Simulation summary

1. Mg2SnSiN4 [I-4, tetragonal]: HSE06 calculated smallest direct gap 3.713 eV
2. AgInSTe [R3m, rhombohedral], (11-20)-oriented surface, 4.0 Å thick: PBE electron affinity 3.23 eV
3. chalcopyrite-type ZnSnSb2, (110)-oriented surface, 8.9 Å thick: HSE06 calculated smallest direct gap 1.153 eV [measured: bulk ZnSnSb2 (chalcopyrite, I-42d): band gap = 0.4 eV (298 K)]
4. PbFCl [Pmmn, orthorhombic], neutral native fluorine interstitial, 24-atom supercell at -2% (100) epitaxial strain: r2SCAN+rVV10 net spin moment of the cell 1 μB, largest spin moment on one atom 0.352 μB
5. CrB [Cmcm]: PET-OMat-S (machine-learned potential) volume 8.3 Å³ per atom [measured: volume = 8.50 Å³/atom (diffraction)]
6. L10 NiFe [P4/mmm, tetragonal], (110)-oriented surface, 8.9 Å thick: PBE net magnetic moment 1.71 μB per atom
7. GeSb2Te4 [R-3m, rhombohedral]: PBE density of states within about 0.4 eV of the Fermi level 0.460 states/eV per atom
8. CrMoN2 [P3m1], neutral N vacancy (site 4 of 4), 32-atom cell, from the pure elements: PBEsol formation energy 1.51 eV
9. Ta2MoCo [Fm-3m, cubic], (110)-oriented surface, 8.8 Å thick: PBEsol work function 4.70 eV
10. Be2MnCo [Fm-3m, cubic]: PBE density of states within about 0.4 eV of the Fermi level 0.436 states/eV per atom, spin polarisation near the Fermi level -31.17 %, largest spin moment on one atom 2.619 μB
11. Li4RhH4 [I4/m, tetragonal], neutral hydrogen vacancy, 36-atom supercell, elemental reference states: r2SCAN (remark: doubtful: it includes the strain energy of another functional's geometry) formation energy 0.90 eV
12. AlBN2 [P3m1], (11-20) surface, 4.3 Å film: WC calculated band gap 1.89 eV
13. InGa4Al2Sb7 [P1, triclinic], neutral antimony vacancy (site 2 of 7), 28-atom supercell, elemental reference states: PBE formation energy 2.14 eV
14. Cd2HfGeO6 [R3, rhombohedral]: LDA mean electron effective mass 0.27 electron masses
15. ordered Sn0.2Ge0.8Te [Cm, monoclinic], bismuth dopant on a tellurium site (site 3 of 3), with 20% bismuth: r2SCAN lattice constant a 7.240 Å, lattice constant b 21.03 Å, lattice constant c 4.571 Å, mean distance from the doped site to its 6 nearest neighbours 3.103 Å, change in volume per atom 0.581 %
16. BeTeO4 [I-4, tetragonal], gold dopant on a beryllium site, sublattice concentration 1/5: MACE-MPA-0 (machine-learned potential) substitution energy 6.13 eV
17. HfGe2TiO8 [Pmm2]: PBE+D3(BJ) lattice constant a 3.069 Å, lattice constant b 3.681 Å, lattice constant c 11.88 Å
18. BiSbSeTe2 [R3m, rhombohedral], atomically thin sheet, number of layers: 3: PBE+D3(BJ) (remark: doubtful) ionization potential 4.91 eV
19. bcc Fe [Im-3m], (110) surface, 4.0 Å film: PBE mean distance to the nearest neighbour 2.435 Å, distance between the film's outermost nuclei 1.977 Å, shortest distance between two atoms 2.435 Å
20. 1T-TiSe2, atomically thin sheet, number of layers: 2: LDA cleavage energy 0.33 J/m²
21. Li2NiW2O8 [P-1, triclinic], neutral oxygen vacancy (next to 2 Li, 1 Ni and 1 W), calculated in a cell of 26 atoms: revPBE (remark: doubtful: the moment doesn't fit the electron count, so bands are partly filled on this k-mesh) net spin moment of the cell 3.318 μB, largest spin moment on one atom 1.373 μB
22. zinc-blende SiGe [F-43m], (110) surface, 9.9 Å film, hydrogen-capped: WC electron affinity 3.39 eV
23. ordered WSe1.5S0.5 [Cm, monoclinic], atomically thin sheet, number of layers: 2: PBE+D3(BJ) hole mass (harmonic mean over directions) 1.092 m_e
24. W, (111)-oriented surface, 7.3 Å thick: PBE surface energy 3.70 J/m² [measured: W (Im-3m): mean surface energy = 2.8 J/m² (crystal-vapor)]
25. Ag2Ni3Sn2 [C2/m, monoclinic]: PET-OMat-S (machine-learned potential) bulk modulus 86 GPa
26. NaBaIn2GaP4 [P-42m, tetragonal]: PBEsol (remark: doubtful: it includes the strain energy of another functional's geometry) energy of mixing from NaBaIn3P4 and NaBaGa3P4 in the P-43m structure -10.87 meV/atom
27. Sn2Ge2S3Te [Pm, monoclinic]: rev-vdW-DF2 mean distance from S to its 3 nearest neighbours 2.584 Å
28. brookite TiO2 [Pbca, orthorhombic], (010)-oriented surface, 9.3 Å thick: PBE calculated smallest direct gap 2.660 eV [measured: bulk TiO2 (brookite, Pbca): band gap = 3.26 eV]
29. C3Si7 [Imm2, orthorhombic]: r2SCAN volume 13.5 Å³ per atom
30. Ti2AlSi3 [Amm2, orthorhombic], (010)-oriented surface, 3.6 Å thick: PBEsol mean distance to the nearest neighbour 2.505 Å, distance between the film's outermost nuclei 4.065 Å, shortest distance between two atoms 2.398 Å
31. WNbSi4 [I41/amd, tetragonal], (001)-oriented surface, 4.0 Å thick: PBE (remark: doubtful: it includes the strain energy of another functional's geometry) surface energy 2.24 J/m²
32. InGaAlAs3, (10-10) surface slab, film thickness ~7 Å, plane indexed on the ordered lattice, P replacing the outermost As atoms: LDA electron affinity 4.30 eV